{"formula": "hexagonal Ge3Si3N8", "sg": "P-6, no. 174", "case": "Al_{Ge}, 8.33% Al doping", "xc": "PBEsol", "lattice parameter a [Å]": 7.851, "unit-cell edge length c [Å]": 2.991, "average bond length at the dopant site (4 nearest neighbors) [Å]": 1.844, "change in average atomic volume [%]": 0.167}
{"formula": "B1 cadmium monoxide", "xc": "PBEsol", "lattice parameter a [Å]": 4.707, "ρ [g/cm³]": 8.178, "average nearest-neighbor distance [Å]": 2.354, "minimum interatomic distance [Å]": 2.354, "lab value": "a = 4.695 Å (cubic), density = 8150 kg/m³ (cubic, 298 K)"}
{"formula": "monoclinic molybdenum(IV) telluride", "case": "Bi_{Te} (site 2 of 4), 12.5% Bi doping", "xc": "r2SCAN+D3(BJ)", "lattice parameter a [Å]": 6.343, "lattice parameter b [Å]": 3.499, "unit-cell edge length c [Å]": 13.69, "average bond length at the dopant site (3 nearest neighbors) [Å]": 2.837, "change in average atomic volume [%]": -1.386}
{"formula": "rock-salt TiN", "sg": "Fm-3m", "case": "Cl substituting for N, 1 in 16", "xc": "PBEsol", "lattice parameter a [Å]": 4.260, "average bond length at the dopant site (6 nearest neighbors) [Å]": 2.364, "change in average atomic volume [%]": 4.027}
{"formula": "trigonal tellurium", "xc": "PBEsol", "remark": "doubtful: the k-mesh, or the interpolation on it, may be too coarse", "lattice parameter a [Å]": 4.387, "unit-cell edge length c [Å]": 5.911, "lab value": "a = 4.457, c = 5.926 Å (hexagonal A8)"}
{"formula": "monoclinic In5P4As", "sg": "Cm, no. 8", "xc": "PBEsol", "lattice parameter a [Å]": 7.250, "lattice parameter b [Å]": 4.186, "unit-cell edge length c [Å]": 17.26}
{"formula": "CoNiCu4", "sg": "R-3m", "xc": "PBEsol", "lattice parameter a [Å]": 3.824, "unit-cell edge length c [Å]": 18.73}
{"formula": "trigonal NbSiC2", "sg": "P3m1, no. 156", "case": "P_{Si} (site 1 of 3), 1 of 9 replaced", "xc": "r2SCAN", "lattice parameter a [Å]": 3.195, "unit-cell edge length c [Å]": 16.57, "average bond length at the dopant site (4 nearest neighbors) [Å]": 1.843, "change in average atomic volume [%]": -0.578}
{"formula": "orthorhombic NiGe", "sg": "Pnma", "xc": "PBE", "lattice parameter a [Å]": 5.398, "lattice parameter b [Å]": 3.484, "unit-cell edge length c [Å]": 5.845, "ρ [g/cm³]": 7.935, "average nearest-neighbor distance [Å]": 2.355, "minimum interatomic distance [Å]": 2.355, "lab value": "a = 5.381, b = 3.428, c = 5.811 Å (diffraction, on the paper's own axes)"}
{"formula": "trigonal InBPAs", "sg": "P3m1, no. 156", "case": "Sn_{As}, 1 of 9 replaced", "xc": "PBEsol", "lattice parameter a [Å]": 3.711, "unit-cell edge length c [Å]": 6.437, "average bond length at the dopant site (3 nearest neighbors) [Å]": 2.355, "change in average atomic volume [%]": 0.653}
{"formula": "rhombohedral SnSi13", "sg": "R3, no. 146", "case": "Co_{Si} (site 4 of 5), 1 of 26 replaced", "xc": "r2SCAN", "lattice parameter a [Å]": 10.26, "unit-cell edge length c [Å]": 9.518, "average bond length at the dopant site (4 nearest neighbors) [Å]": 2.282, "change in average atomic volume [%]": -1.501}
{"formula": "monoclinic MoSeTe", "sg": "Pm, no. 6", "case": "Sb_{Mo} (next to 2 Mo, 2 Se and 4 Te), 25% Sb doping", "xc": "PBE+D3(BJ)", "lattice parameter a [Å]": 6.117, "lattice parameter b [Å]": 3.391, "average bond length at the dopant site (8 nearest neighbors) [Å]": 2.971, "change in average atomic volume [%]": 3.284}
{"formula": "rh-indium sesquioxide", "xc": "PBE", "lattice parameter a [Å]": 5.581, "unit-cell edge length c [Å]": 14.77, "ρ [g/cm³]": 6.945, "average nearest-neighbor distance [Å]": 2.158, "minimum interatomic distance [Å]": 2.158, "lab value": "a = 5.487, c = 14.51 Å (α, corundum), density = 7.3115 g/cm³ (α, corundum)"}
{"formula": "Ga3AlN4", "sg": "P3m1", "xc": "PBEsol", "lattice parameter a [Å]": 3.165, "unit-cell edge length c [Å]": 10.29}
{"formula": "orthorhombic TiHfC", "sg": "Cmmm, no. 65", "case": "Zr_{Ti}, 1 of 8 replaced", "xc": "r2SCAN", "lattice parameter a [Å]": 7.163, "lattice parameter b [Å]": 7.663, "unit-cell edge length c [Å]": 3.269, "average bond length at the dopant site (3 nearest neighbors) [Å]": 2.265, "change in average atomic volume [%]": 1.859}
{"formula": "cubic GeSi7", "sg": "P-43m, no. 215", "xc": "PBE", "lattice parameter a [Å]": 5.501}
{"formula": "perovskite potassium zinc trifluoride", "sg": "Pm-3m, no. 221", "xc": "r2SCAN", "lattice parameter a [Å]": 4.046, "lab value": "a = 4.06 Å (perovskite, cubic perovskite cell)"}
{"formula": "TiPtSe4", "sg": "P-3m1", "xc": "PBE+D3(BJ)", "lattice parameter a [Å]": 3.636, "unit-cell edge length c [Å]": 10.81}
{"formula": "rhombohedral MoZrLi2O6", "sg": "R3, no. 146", "case": "Ta_{Mo}, 1 of 4 replaced", "xc": "PBEsol", "lattice parameter a [Å]": 5.249, "unit-cell edge length c [Å]": 14.04, "average bond length at the dopant site (6 nearest neighbors) [Å]": 1.991, "change in average atomic volume [%]": 0.494}
{"formula": "tetragonal GeSi5", "sg": "I-4m2, no. 119", "case": "B_{Si} (site 2 of 3), 1 of 25 replaced", "xc": "PBEsol", "lattice parameter a [Å]": 3.832, "unit-cell edge length c [Å]": 16.18, "average bond length at the dopant site (4 nearest neighbors) [Å]": 2.056, "change in average atomic volume [%]": -3.124}
{"formula": "K4SeTe", "sg": "R-3m", "case": "I substituting for Se, 25% I", "xc": "PBEsol", "lattice parameter a [Å]": 5.642, "unit-cell edge length c [Å]": 27.49, "average bond length at the dopant site (8 nearest neighbors) [Å]": 3.647, "change in average atomic volume [%]": 5.176}
{"formula": "rhombohedral copper gallium ditelluride", "sg": "R3m, no. 160", "case": "Pb_{Cu}, 1 of 7 replaced", "xc": "PBEsol", "lattice parameter a [Å]": 4.327, "unit-cell edge length c [Å]": 21.02, "average bond length at the dopant site (4 nearest neighbors) [Å]": 3.041, "change in average atomic volume [%]": 5.572}
{"formula": "FeB-type zirconium monogermanide", "xc": "PBE", "lattice parameter a [Å]": 7.097, "lattice parameter b [Å]": 3.939, "unit-cell edge length c [Å]": 5.419, "ρ [g/cm³]": 7.185, "average nearest-neighbor distance [Å]": 2.711, "minimum interatomic distance [Å]": 2.671}
{"formula": "IrNiSi2", "sg": "Pmn21", "xc": "PBE", "lattice parameter a [Å]": 3.477, "lattice parameter b [Å]": 5.265, "unit-cell edge length c [Å]": 5.915}
{"formula": "SrAl4", "case": "(100) film, about 9 Å thick", "xc": "PBEsol", "lattice parameter a [Å]": 4.413, "lattice parameter b [Å]": 11.20, "average nearest-neighbor distance [Å]": 2.788, "vertical distance between the top and bottom atoms [Å]": 6.932}
{"formula": "monoclinic Al2In3As5", "sg": "Cm, no. 8", "case": "Pb_{In} (site 2 of 2), 1 of 9 replaced", "xc": "r2SCAN", "lattice parameter a [Å]": 7.274, "lattice parameter b [Å]": 21.21, "unit-cell edge length c [Å]": 4.196, "average bond length at the dopant site (4 nearest neighbors) [Å]": 2.775, "change in average atomic volume [%]": 1.593}
{"formula": "Co3PtPd2O6", "case": "(100)-oriented film, roughly 13 angstroms thick, using the ordered phase's crystallographic axes", "xc": "LDA", "lattice parameter a [Å]": 2.779, "lattice parameter b [Å]": 6.662, "average nearest-neighbor distance [Å]": 1.844, "vertical distance between the top and bottom atoms [Å]": 12.18}
{"formula": "tetragonal Pb3Se2Te", "sg": "I4/mmm, no. 139", "xc": "PBEsol", "lattice parameter a [Å]": 4.407, "unit-cell edge length c [Å]": 18.64, "ρ [g/cm³]": 8.322, "average nearest-neighbor distance [Å]": 3.052, "minimum interatomic distance [Å]": 3.027}
{"formula": "trigonal AlGa2PSb2", "sg": "P3m1, no. 156", "case": "Pb_{Al}, 1 of 4 replaced", "xc": "PBEsol", "lattice parameter a [Å]": 4.224, "unit-cell edge length c [Å]": 10.37, "average bond length at the dopant site (4 nearest neighbors) [Å]": 2.862, "change in average atomic volume [%]": 2.916}
{"formula": "orthorhombic Pt2NbSi3", "sg": "Pmc21, no. 26", "case": "Zn_{Si} (next to 1 Nb, 5 Pt and 2 Si), 1 of 12 replaced", "xc": "PBEsol", "lattice parameter a [Å]": 3.544, "lattice parameter b [Å]": 9.351, "unit-cell edge length c [Å]": 5.491, "average bond length at the dopant site (8 nearest neighbors) [Å]": 2.658, "change in average atomic volume [%]": 0.565}
{"formula": "hexagonal Sn2KAsBr2", "sg": "P-6m2, no. 187", "xc": "r2SCAN", "lattice parameter a [Å]": 4.220, "unit-cell edge length c [Å]": 12.13, "ρ [g/cm³]": 4.537, "average nearest-neighbor distance [Å]": 3.096, "minimum interatomic distance [Å]": 2.962}
{"formula": "AlNi", "sg": "R-3m", "xc": "PBE", "lattice parameter a [Å]": 4.091, "unit-cell edge length c [Å]": 5.012, "ρ [g/cm³]": 5.877, "average nearest-neighbor distance [Å]": 2.505, "mean separation ⟨d⟩ between aluminum and its 8 closest neighbors [Å]": 2.505, "lab value": "AlNi (B2, Pm-3m): density = 5.9 g/cm³ (approximate)"}